Hf3S4Se2 (P-3m1, trigonal) by SevenNet-0+D3(BJ) (machine-learned potential) (remark: without LO-TO splitting) -> highest-frequency Γ mode without LO–TO splitting 334 cm^-1
AlVS4 (I-4, tetragonal) by DFT (PBEsol) (remark: without LO-TO splitting) -> highest-frequency Γ mode without LO–TO splitting 479 cm^-1
NiCu2Al (F-43m, cubic), at 6 GPa by EAM (force field) (remark: without LO-TO splitting) -> highest-frequency Γ mode without LO–TO splitting 307 cm^-1
ordered HgS0.5Se0.5 (P3m1, trigonal) by Stillinger-Weber (force field) (remark: without LO-TO splitting) -> highest-frequency Γ mode without LO–TO splitting 341 cm^-1
InCuAl2O4 (P-6m2) by DFT (r2SCAN) (remark: without LO-TO splitting) -> highest-frequency Γ mode without LO–TO splitting 822 cm^-1
hexagonal gadolinium oxide, ε_[1-100] = -3%, uniaxial by SevenNet-0 (machine-learned potential) (remark: without LO-TO splitting) -> highest-frequency Γ mode without LO–TO splitting 458 cm^-1 [experimental value: unstrained Gd2O3 (Ia-3): highest zone-centre phonon = 569 cm⁻¹ (powder, Raman)]
ordered Sc0.875Ga0.125N (P-6m2, hexagonal) by PET-OMAD-S (machine-learned potential) (remark: without LO-TO splitting) -> highest-frequency Γ mode without LO–TO splitting 675 cm^-1
ZrMoN2 (P-3m1, trigonal) by PET-OMAD-S (machine-learned potential) (remark: without LO-TO splitting) -> highest-frequency Γ mode without LO–TO splitting 840 cm^-1
AgCuCl2 (P3m1, trigonal), (0001) biaxial strain, ε = +3.6% by GFN1-xTB (tight binding) (remark: without LO-TO splitting) -> highest-frequency Γ mode without LO–TO splitting 250 cm^-1
hcp indium by MACE-MPA-0 (machine-learned potential) (remark: without LO-TO splitting) -> highest-frequency Γ mode without LO–TO splitting 96 cm^-1
CrWCN (P3m1) by SevenNet-l3i5 (machine-learned potential) (remark: without LO-TO splitting) -> highest-frequency Γ mode without LO–TO splitting 881 cm^-1
PbCd2S2Se (P3m1, trigonal) by DFT (LDA) (remark: without LO-TO splitting) -> highest-frequency Γ mode without LO–TO splitting 276 cm^-1
Nb3WIr4Si4 (Pm, monoclinic) by MACE-MPA-0 (machine-learned potential) (remark: without LO-TO splitting) -> highest-frequency Γ mode without LO–TO splitting 396 cm^-1
Sb4PO4Cl (C2/m) by SevenNet-l3i5 (machine-learned potential) (remark: without LO-TO splitting) -> highest-frequency Γ mode without LO–TO splitting 493 cm^-1
sodium antimonate (NaSbO3) (P4/mbm, tetragonal) by DFT (PBEsol) (remark: without LO-TO splitting) -> highest-frequency Γ mode without LO–TO splitting 791 cm^-1
ordered Ga0.75Al0.25As (Pmm2, orthorhombic), (100) biaxial strain, ε = -2% by PET-OMAD-S (machine-learned potential) (remark: without LO-TO splitting) -> highest-frequency Γ mode without LO–TO splitting 365 cm^-1
Co3ZnF8 (P2/m) by PET-OMat-S (machine-learned potential) (remark: without LO-TO splitting) -> highest-frequency Γ mode without LO–TO splitting 496 cm^-1
hexagonal Na3Sb (P63/mmc), +3% uniaxial strain along [1-100] by DFT (PBEsol) (remark: without LO-TO splitting) -> highest-frequency Γ mode without LO–TO splitting 203 cm^-1
Sn2SSe (P3m1), on the lattice of Pb2SSe by DFT (PBEsol) (remark: without LO-TO splitting) -> highest-frequency Γ mode without LO–TO splitting 199 cm^-1
Fe3Co2Pd (P-3m1) by SevenNet-0 (machine-learned potential) (remark: without LO-TO splitting) -> highest-frequency Γ mode without LO–TO splitting 275 cm^-1
cubic cesium lead bromide (Pm-3m, cubic), ε_[111] = -2.4%, uniaxial by PBE+D3(BJ) (remark: without LO-TO splitting) -> highest-frequency Γ mode without LO–TO splitting 96 cm^-1
platinum disulfide (PtS2) (P-3m1, trigonal), (0001) biaxial strain, ε = -1% by GFN1-xTB (tight binding) (remark: without LO-TO splitting) -> highest-frequency Γ mode without LO–TO splitting 245 cm^-1 [experimental value: PtS2 (P-3m1): highest zone-centre phonon = 343 cm⁻¹ (film, Raman)]
In2Al2NSb3 (R3m, rhombohedral) by PET-OMAD-S (machine-learned potential) (remark: without LO-TO splitting) -> highest-frequency Γ mode without LO–TO splitting 701 cm^-1
Au3Ag2Sn (C2/m, monoclinic) by PET-OMat-S (machine-learned potential) (remark: without LO-TO splitting) -> highest-frequency Γ mode without LO–TO splitting 143 cm^-1